DFT results

Formula  Space group  Functional  Remark  Result  experiment
titanium chromium silicide (Ti$_{5}$CrSi$_{2}$)  #115  MACE-MPA-0 (machine-learned potential)  -  arithmetic mean of the Voigt and Reuss shear moduli 85.39 GPa; Hill-averaged Young's modulus 219.8 GPa; highest phonon frequency at q = 0 for the cell used in the calculation 356.4 cm-1; formation energy referenced to the Pm$\bar{3}$n phases of Ti$_{3}$Si and Cr$_{3}$Si -4.296 meV atom⁻¹; ν (Hill average) 0.287; polycrystalline longitudinal sound velocity 7.565 km/s  -
ordered MnAl$_{0.25}$Ga$_{0.75}$Ge  #107  PET-OMat-S (machine-learned potential)  -  arithmetic mean of the Voigt and Reuss shear moduli 52.40 GPa; Hill-averaged Young's modulus 135.3 GPa; highest phonon frequency at q = 0 for the cell used in the calculation 329.4 cm-1; formation energy referenced to the P4/nmm phases of MnGaGe and MnAlGe 1.343 meV atom⁻¹; ν (Hill average) 0.291; polycrystalline longitudinal sound velocity 5.095 km/s  -
ordered HfSe$_{0.5}$Te$_{1.5}$  #164  MACE-MPA-0+D3(BJ) (machine-learned potential)  -  arithmetic mean of the Voigt and Reuss shear moduli 23.48 GPa; Hill-averaged Young's modulus 55.24 GPa; stiffness matrix element C11 85.42 GPa; stiffness matrix element C12 9.87 GPa; stiffness matrix element C13 10.62 GPa; stiffness matrix element C33 38.94 GPa  -
zinc-blende CdS  F-43m  PBEsol+D3(BJ)  -  arithmetic mean of the Voigt and Reuss shear moduli 16.39 GPa; Hill-averaged Young's modulus 45.47 GPa; stiffness matrix element C11 79.75 GPa; stiffness matrix element C12 61.05 GPa; stiffness matrix element C44 23.86 GPa; ν (Hill average) 0.387  CdS (P63mc): Poisson's ratio = 0.364 (isotropic average of measured elastic constants); CdS (hexagonal, P63mc): shear modulus = 15 GPa (polycrystal, 293 K), Young's modulus = 42 GPa (polycrystal, 293 K)
WSiC$_{2}$  #160  PET-OMat-S (machine-learned potential)  -  arithmetic mean of the Voigt and Reuss shear moduli 79.55 GPa; Hill-averaged Young's modulus 212.6 GPa; stiffness matrix element C11 337.0 GPa; stiffness matrix element C12 166.7 GPa; stiffness matrix element C13 121.0 GPa; stiffness matrix element C33 460.8 GPa  -
Hf2STe3  P-3m1  r²SCAN+D3(BJ)  -  arithmetic mean of the Voigt and Reuss shear moduli 19.24 GPa; Hill-averaged Young's modulus 46.75 GPa; stiffness matrix element C11 88.39 GPa; stiffness matrix element C12 16.09 GPa; stiffness matrix element C13 8.88 GPa; stiffness matrix element C33 31.85 GPa  -
ordered Mg$_{0.4}$Zn$_{0.6}$S  #5  r²SCAN  -  arithmetic mean of the Voigt and Reuss shear moduli 28.15 GPa; Hill-averaged Young's modulus 74.51 GPa; ν (Hill average) 0.323; polycrystalline longitudinal sound velocity 5.771 km/s; S-wave velocity of the polycrystalline material 2.950 km/s; elastic-constant Debye temperature T$_{D}$ 357.8 K  -
CaIrIn2  Cmcm  PET-MAD-S 1.6 (machine-learned potential)  -  arithmetic mean of the Voigt and Reuss shear moduli 29.60 GPa; Hill-averaged Young's modulus 77.97 GPa; ν (Hill average) 0.317; polycrystalline longitudinal sound velocity 3.590 km/s; S-wave velocity of the polycrystalline material 1.858 km/s; elastic-constant Debye temperature T$_{D}$ 219.8 K  -
KBaBi  P63/mmc  PET-MAD-S 1.6 (machine-learned potential)  -  arithmetic mean of the Voigt and Reuss shear moduli 13.74 GPa; Hill-averaged Young's modulus 33.89 GPa; stiffness matrix element C11 39.75 GPa; stiffness matrix element C12 20.68 GPa; stiffness matrix element C13 7.47 GPa; stiffness matrix element C33 41.06 GPa  -
Ca$_{3}$STe$_{2}$  #194  PET-OMat-S (machine-learned potential)  -  arithmetic mean of the Voigt and Reuss shear moduli 21.79 GPa; Hill-averaged Young's modulus 55.57 GPa; stiffness matrix element C11 68.65 GPa; stiffness matrix element C12 26.70 GPa; stiffness matrix element C13 23.99 GPa; stiffness matrix element C33 85.08 GPa  -
barium bismuth sulfide (Ba$_{2}$Bi$_{2}$S$_{5}$)  #12  MACE-MPA-0 (machine-learned potential)  -  arithmetic mean of the Voigt and Reuss shear moduli 15.20 GPa; Hill-averaged Young's modulus 41.17 GPa; ν (Hill average) 0.354; polycrystalline longitudinal sound velocity 3.635 km/s; S-wave velocity of the polycrystalline material 1.726 km/s; elastic-constant Debye temperature T$_{D}$ 184.3 K  -
Y-Au-Al compound Y$_{3}$Au$_{2}$Al  #123  PET-MAD-S 1.6 (machine-learned potential)  -  arithmetic mean of the Voigt and Reuss shear moduli 32.91 GPa; Hill-averaged Young's modulus 86.39 GPa; stiffness matrix element C11 113.8 GPa; stiffness matrix element C12 61.77 GPa; stiffness matrix element C13 57.72 GPa; stiffness matrix element C33 109.8 GPa  -
9R-barium metagermanate  -  rigid-ion Morse (force field)  -  arithmetic mean of the Voigt and Reuss shear moduli 69.33 GPa; Hill-averaged Young's modulus 176.9 GPa; stiffness matrix element C11 219.6 GPa; stiffness matrix element C12 89.46 GPa; stiffness matrix element C13 57.25 GPa; stiffness matrix element C33 350.6 GPa  -
BeZn$_{2}$TeSe$_{2}$  #8  PET-OMAD-S+D3(BJ) (machine-learned potential)  -  arithmetic mean of the Voigt and Reuss shear moduli 30.67 GPa; Hill-averaged Young's modulus 79.65 GPa; highest phonon frequency at q = 0 for the cell used in the calculation 511.7 cm-1; formation energy referenced to the P3m1 phases of BeZn$_{2}$Te$_{3}$ and BeZn$_{2}$Se$_{3}$ 17.11 meV atom⁻¹; ν (Hill average) 0.299; polycrystalline longitudinal sound velocity 4.421 km/s  -
Mn-Fe-Co-Ni compound MnFe$_{5}$CoNi$_{5}$  #99  SevenNet-0 (machine-learned potential)  -  arithmetic mean of the Voigt and Reuss shear moduli 58.98 GPa; Hill-averaged Young's modulus 157.6 GPa; stiffness matrix element C11 249.8 GPa; stiffness matrix element C12 78.56 GPa; stiffness matrix element C13 140.2 GPa; stiffness matrix element C33 236.6 GPa  -
Ag-Zn-Sn compound Ag$_{2}$Zn$_{2}$Sn  #127  PET-OMAD-S (machine-learned potential)  -  arithmetic mean of the Voigt and Reuss shear moduli 19.42 GPa; Hill-averaged Young's modulus 54.16 GPa; stiffness matrix element C11 97.84 GPa; stiffness matrix element C12 87.26 GPa; stiffness matrix element C13 61.29 GPa; stiffness matrix element C33 155.7 GPa  -
tantalum molybdenum oxide (TaMoO$_{4}$)  #109  GGA-PBEsol  -  arithmetic mean of the Voigt and Reuss shear moduli 104.8 GPa; Hill-averaged Young's modulus 278.6 GPa; stiffness matrix element C11 527.7 GPa; stiffness matrix element C12 106.0 GPa; stiffness matrix element C13 200.0 GPa; stiffness matrix element C33 377.1 GPa  -
Hg3Mg6Se4S2Te3  Cm  PET-OMat-S (machine-learned potential)  -  arithmetic mean of the Voigt and Reuss shear moduli 14.96 GPa; Hill-averaged Young's modulus 39.98 GPa; highest phonon frequency at q = 0 for the cell used in the calculation 291.9 cm-1; formation energy referenced to the P3m1 phases of HgMg$_{2}$Se$_{2}$Te and HgMg$_{2}$S$_{2}$Te 0.207 meV atom⁻¹; ν (Hill average) 0.336; polycrystalline longitudinal sound velocity 3.571 km/s  -
Zn$_{3}$Si$_{2}$GeP$_{6}$  #5  MACE-MPA-0 (machine-learned potential)  -  arithmetic mean of the Voigt and Reuss shear moduli 37.77 GPa; Hill-averaged Young's modulus 98.19 GPa; highest phonon frequency at q = 0 for the cell used in the calculation 413.9 cm-1; formation energy referenced to the P$\bar{4}$m2 phases of ZnGeP$_{2}$ and ZnSiP$_{2}$ -3.105 meV atom⁻¹; ν (Hill average) 0.300; polycrystalline longitudinal sound velocity 6.105 km/s  -
Hf-Zr-Fe-Al compound Hf$_{2}$ZrFe$_{6}$Al$_{3}$  #71  r²SCAN  doubtful  arithmetic mean of the Voigt and Reuss shear moduli 47.09 GPa; Hill-averaged Young's modulus 124.0 GPa; highest phonon frequency at q = 0 for the cell used in the calculation 303.4 cm-1; ν (Hill average) 0.316; polycrystalline longitudinal sound velocity 4.639 km/s; S-wave velocity of the polycrystalline material 2.404 km/s  -
SnSi2GeSe8  C2  HSE06  -  arithmetic mean of the Voigt and Reuss shear moduli 12.59 GPa; Hill-averaged Young's modulus 30.73 GPa; formation energy referenced to the C2 phases of SnGe$_{3}$Se$_{8}$ and SnSi$_{3}$Se$_{8}$ -5.058 meV atom⁻¹; ν (Hill average) 0.220; polycrystalline longitudinal sound velocity 2.885 km/s; S-wave velocity of the polycrystalline material 1.728 km/s  -
Cd8O2SeS5  Pm  SevenNet-l3i5+D3(BJ) (machine-learned potential)  -  arithmetic mean of the Voigt and Reuss shear moduli 13.88 GPa; Hill-averaged Young's modulus 38.85 GPa; highest phonon frequency at q = 0 for the cell used in the calculation 385.3 cm-1; formation energy referenced to the Pmn21 phases of Cd$_{4}$OS$_{3}$ and Cd$_{4}$OSe$_{3}$ -0.201 meV atom⁻¹; ν (Hill average) 0.399; polycrystalline longitudinal sound velocity 3.970 km/s  -
ordered Hg$_{0.4}$Zn$_{0.6}$Se$_{0.4}$S$_{0.2}$Te$_{0.4}$  #8  PET-OMat-S (machine-learned potential)  -  arithmetic mean of the Voigt and Reuss shear moduli 19.65 GPa; Hill-averaged Young's modulus 51.48 GPa; highest phonon frequency at q = 0 for the cell used in the calculation 272.6 cm-1; formation energy referenced to the Cm phases of Hg$_{2}$Zn$_{3}$Se$_{3}$Te$_{2}$ and Hg$_{2}$Zn$_{3}$S$_{3}$Te$_{2}$ 0.474 meV atom⁻¹; ν (Hill average) 0.310; polycrystalline longitudinal sound velocity 3.385 km/s  -
beryllium selenide (BeSe$_{2}$)  #205  GGA-PBEsol  -  arithmetic mean of the Voigt and Reuss shear moduli 53.65 GPa; Hill-averaged Young's modulus 131.4 GPa; stiffness matrix element C11 126.5 GPa; stiffness matrix element C12 56.05 GPa; stiffness matrix element C44 71.14 GPa; ν (Hill average) 0.225  -